| Compound | Symmetry | Case | lab value | Method | Remark | Calculated band gap [eV] |
|---|---|---|---|---|---|---|
| M'-LuTaO4 | P2/c | +2% biaxial strain in the (001) plane | - | HSE06@PBE | - | 6.1 |
| Au1 In1 Sn1 | Cm, #8 | +2% biaxial strain in the (001) plane | - | LDA | - | 0.0 |
| Hg1 I4 Zn1 | P4̄m2, #115 | -2.4% uniaxial strain along [100] | - | r²SCAN+rVV10 | - | 1.9 |
| Cl6 Cs4 Zn1 | Im3̄m, #229 | +1.5% uniaxial strain along [001] | - | HSE06@PBE | - | 5.2 |
| Sb4SeTe5 | - | sheet | - | PBEsol+SOC | - | 0.2 |
| HfGeSi2O8 | I-4m2 | - | - | PBEsol | - | 1.2 |
| Ge1 Rb2 S3 | C2/m, #12 | +4.5% biaxial strain in the (001) plane | - | HSE06@PBE | - | 3.4 |
| Ge3 N4 | I4̄3d, #220 | on the lattice of Zr3N4 | - | HSE06@PBE | - | 3.9 |
| Na3 O4 V1 | I4̄2m, #121 | +1.6% biaxial strain in the (001) plane | - | r²SCAN0 | - | 6.6 |
| Al1 Ga1 In2 O6 | R3, #146 | +0.8% biaxial strain in the (0001) plane | - | HSE06@PBE | - | 3.4 |
| Nb1 O5 Ta1 | Pmm2, #25 | +3.6% shear strain between [100] and [010] | - | GLLB-SC | - | 4.2 |
| B1 C1 In1 O1 | - | 2D slab | - | HSE06 | - | 2.0 |
| Co1 Ru3 | Pmm2, #25 | on the lattice of Ru3Ir | - | LDA | - | 0.0 |
| Ge3Si3N8 | Pm | - | - | HSE06@PBE | - | 4.9 |
| Ge1 Sb2 Se2 Te2 | R3m, #160 | - | - | revPBE | - | 0.0 |
| Co1 Ir7 Ti4 | C2/m, #12 | at 10 GPa | - | PBE | - | 0.0 |
| Mg3 O4 Zn1 | Pm3̄m, #221 | +2.4% shear strain between [001] and [110] | - | GW (G0W0 from PBE) | - | 4.2 |
| Rb2NiTe2 | Immm | -2% uniaxial strain along [010] | - | RPBE | - | 0.4 |
| Pt2 S7 Te1 V2 | P3m1, #156 | - | - | PBE+D3(BJ) | - | 0.0 |
| antifluorite Li₂S | Fm3̄m, #225 | +2% biaxial strain in the (001) plane | - | MS2 | - | 3.7 |
| Mo1 Sn2 | P6₂22, #180 | - | - | HSE06@PBE | doubtful: the step to a band edge, which was taken from another method's bands, may not hold here | 0.7 |
| O5 Ta2 | Pmmn, #59 | - | O5 Ta2 (phase not stated): band gap = 4.0 eV | HSE06@PBE | - | 4.0 |
| SnSi3O8 | Immm | - | - | HSE06@PBE | - | 5.2 |
| GeSb2Te4 | - | sheet | - | PBE0@PBE | - | 1.2 |
| Bi1 I1 In1 Sc1 | P6̄m2, #187 | - | - | r2SCAN | - | 0.0 |
| Ga2 S1 Se1 | - | 2D slab | - | HSE06@PBE | - | 2.9 |
| half-Heusler ScPdSb | - | - | band gap = 0.23 eV | GW (G0W0 from PBE) | - | 0.5 |
| Ca1 Cd4 Sb4 Ti1 | P2/m, #10 | +1.2% uniaxial strain along [010] | - | PBEsol | - | 0.0 |
| B4N3P | R-3m | +4.5% shear strain between [1-100] and [11-20] | - | r²SCAN+D3(BJ) | - | 2.8 |
| BaPbTi2O6 | I4mm | -0.8% biaxial strain in the (001) plane | - | optB88-vdW | - | 1.9 |
| La1 Nb2 O8 Y1 | C2, #5 | - | - | PBE | - | 3.8 |
| H2 Na2 O1 Te1 | Pm, #6 | - | - | HSE06 | - | 2.4 |